DFT results

## Ir1 Mo3 (space group Pmm2)
DFT (PBEsol) results
density ρ: 13.31 g cm⁻³
average nearest-neighbour interatomic distance: 2.706 Å
unit-cell parameter a: 2.706 Å
b-axis length: 4.538 Å
cell parameter along the c axis: 4.880 Å
average nearest-neighbor distance at the 12-coordinate Mo site: 2.768 Å

## Co1 W2 (space group Fmmm)
r2SCAN meta-GGA results
remark: doubtful: it includes the strain energy of another functional's geometry
formation energy per atom: 0.19 eV atom⁻¹

## Cd1 Hg1 Te3 Zn1 (space group P3m1)
DFT (PBE) results
atomic volume: 34.7 Å^3/atom

## double perovskite MgLa₂TiO₆
DFT (PBEsol) results
shortest center-to-vertex distance in the Mg coordination polyhedron: 2.060 Å
longest Mg–X distance (X = first-shell neighbor): 2.068 Å

## Co1 Ni3 Si8 (space group Cmmm)
r2SCAN meta-GGA results
remark: doubtful: it includes the strain energy of another functional's geometry
formation energy per atom: -0.39 eV atom⁻¹

## IrRh (space group P4/mmm), -2.25% biaxial strain in the (001) plane
PET-OMAD-S (machine-learned potential) results
remark: without LO-TO splitting
highest phonon wavenumber at q = 0 (without LO–TO splitting): 212 cm⁻¹

## Al1 B1 In2 N4 (space group Cm)
DFT (PBE) results
remark: without LO-TO splitting
highest phonon wavenumber at q = 0 (without LO–TO splitting): 769 cm⁻¹

## Ag1 Co1 (space group R3̄m), AFM, alternating (101̄1) planes
WC results
magnetic moment per atom: 0.00 μB/atom

## Al2 La1 O6 Y1 (space group R32)
PW91 results
calculated band gap Eg: 4.55 eV

## 1T-SnS₂, -2.4% biaxial strain in (0001), no Poisson relaxation
PBE+D3(BJ) results
static dielectric constant κ: 14.8
measured: unstrained SnS2 (P-3m1): static permittivity = 6.2 (along c)

## B6 Cr2 La1 (space group Immm)
r2SCAN meta-GGA results
density ρ: 5.953 g cm⁻³
average nearest-neighbour interatomic distance: 1.986 Å
unit-cell parameter a: 3.088 Å
b-axis length: 6.621 Å
cell parameter along the c axis: 8.396 Å
average nearest-neighbor distance at the 26-coordinate La site: 3.072 Å

## Ge2 Sb2 Se5 (space group Cm)
DFT (PBEsol) results
atomic volume: 25.2 Å^3/atom

## A15 Zr₃Au, +2% biaxial strain parallel to (110)
optB88-vdW results
mean density of states in a window of roughly ±0.2 eV centred on EF: 1.137 states/eV per atom

## Hf1 Mg2 O6 Ti1 (space group Fm3̄m)
DFT (PBEsol) results
remark: doubtful
directionally averaged hole effective mass (harmonic mean): 1.498 m_e

## In2 N1 P1 (space group P4̄m2)
MACE-MPA-0 (machine-learned potential) results
lowest ω_opt(Γ) (< 0 if imaginary): 77.81 cm⁻¹

## S8 Sn1 Zr3 (space group Imm2), at the lattice parameters of Mo₃SnS₈
GFN1-xTB (tight binding) results
remark: doubtful: it relaxed to a cell whose proportions differ from the given one's by over 8%
calculated band gap Eg: 0.00 eV

## C4 Ge1 Si3 (space group P3m1), pressure: 5 GPa
DFT (PBE) results
directionally averaged hole effective mass (harmonic mean): 0.627 m_e

## GeBiInTe4, sheet
DFT-LDA results
remark: doubtful
ionisation energy: 5.26 eV

## AlB3As4 (space group P-43m), -4.5% biaxial strain in the (001) plane
MACE-MPA-0 (machine-learned potential) results
atomic volume: 15.3 Å^3/atom

## Hf1 K1 La1 O4 (space group P4/nmm)
MACE-MPA-0 (machine-learned potential) results
polycrystalline shear modulus in the Voigt-Reuss-Hill approximation: 39.10 GPa
VRH Young's modulus: 100.4 GPa
single-crystal elastic constant C11: 153.9 GPa
single-crystal elastic constant C12: 22.07 GPa
single-crystal elastic constant C13: 57.95 GPa
single-crystal elastic constant C33: 114.6 GPa

## rocksalt PbTe
DFT (PBEsol) results
me*: 0.13 m_e
measured: electron mass = 0.21 m_e (halite, density-of-states)

## HfWTe4 (space group P2/m)
WC results
remark: doubtful: it includes the strain energy of another functional's geometry
formation energy per atom: -0.30 eV atom⁻¹

## S1 Sn3 Te7 W1 (space group Pm)
MACE-MPA-0 (machine-learned potential) results
remark: doubtful: it includes the strain energy of another functional's geometry
formation energy per atom: -0.10 eV atom⁻¹

## hexagonal antiperovskite Ba₃NBi
DFT (PBE) results
atomic volume: 35.5 Å^3/atom